{"formula": "Pb₂SSe", "sg": "P2/m", "case": "-1% biaxial strain in the (010) plane", "xc": "GGA-PBEsol", "E(ε) − E(0) [meV per atom]": 1.821, "average in-plane stress (σxx + σyy)/2 (tensile > 0) [GPa]": -1.092}
{"formula": "Co₃Pd₃In₂Sb₂", "sg": "Pmm2", "xc": "revPBE", "density of states within about 0.2 eV of the Fermi energy [states/eV per atom]": 0.736, "spin polarisation near the Fermi level [%]": -31.54, "maximum site-projected spin moment [μ_B]": 1.237}
{"formula": "rock-salt YS", "sg": "Fm-3m", "xc": "PW91", "density of states within about 0.2 eV of the Fermi energy [states/eV per atom]": 0.452, "average Fermi velocity [10⁵ m/s]": 8.837, "isotropic shear modulus μ (Hill approximation) [GPa]": 45.45, "Young's modulus E in the Hill approximation [GPa]": 117.5, "c11 [GPa]": 235.2, "c12 [GPa]": 24.28, "measured": "shear modulus = 48.88 GPa (single crystal, isotropic average of ultrasonic single-crystal elastic constants), Young's modulus = 125.5 GPa (single crystal, isotropic average of ultrasonic single-crystal elastic constants), C11 = 250 GPa, C12 = 20 GPa"}
{"formula": "VTi₂S₂Se₄", "sg": "C2/m", "case": "on the lattice of VSn2S2Se4", "xc": "PBE+D3(BJ)", "calculated energy gap [eV]": 0.00}
{"formula": "CdSn₂MgO₄", "sg": "P4mm", "xc": "optB88-vdW", "calculated minimum vertical band gap [eV]": 1.065}
{"formula": "Ba₂TiZrO₆", "sg": "P4/mmm", "xc": "r²SCAN", "ΔEf [eV atom⁻¹]": -3.49}
{"formula": "high tridymite (SiO₂)", "xc": "GGA-PBE", "remark": "doubtful", "reciprocal of the direction-averaged inverse hole effective mass [m0]": 1.496}
{"formula": "BC8 Si", "xc": "WC", "B0 [GPa]": 91, "measured": "bulk modulus = 117 GPa (Si-III (bc8), pressure derivative fixed at 5, compression)"}
{"formula": "RuNiCu₂", "sg": "Cm", "case": "+2% biaxial strain in the (100) plane", "xc": "LDA", "total magnetic moment per atom [μB per atom]": 0.03}
{"formula": "TaVFe", "sg": "Amm2", "xc": "GGA-PBE", "lattice constant a [Å]": 7.953, "lattice parameter b [Å]": 4.953, "unit-cell edge length c [Å]": 8.525}
{"formula": "C11b Cr₂Al", "xc": "LAK", "density of states within about 0.2 eV of the Fermi energy [states/eV per atom]": 0.720, "average Fermi velocity [10⁵ m/s]": 3.268}
{"formula": "InSnO₃Br", "sg": "Pmmm", "case": "+0.8% biaxial strain in the (001) plane", "xc": "MACE-MPA-0 (machine-learned potential)", "volume per atom [Å3/atom]": 16.8}
{"formula": "In2Al3As5", "sg": "C2", "case": "-2% biaxial strain in the (001) plane", "xc": "GGA-PBE", "maximum distance from Al to its first-shell neighbors [Å]": 2.480, "strain perpendicular to the (001) plane [%]": 1.616}
{"formula": "monoclinic BaBiO₃", "sg": "C2/m", "xc": "GGA-PBE", "ΔEf [eV atom⁻¹]": -1.84}
{"formula": "NaLi₂CuTiSe₄", "sg": "P-42m", "case": "at 1 GPa", "xc": "GGA-PBE", "volume change [%]": -3.488}
{"formula": "Ga₅AlN₆", "sg": "P3m1", "xc": "GGA-PBEsol", "average electron effective mass [m0]": 0.19}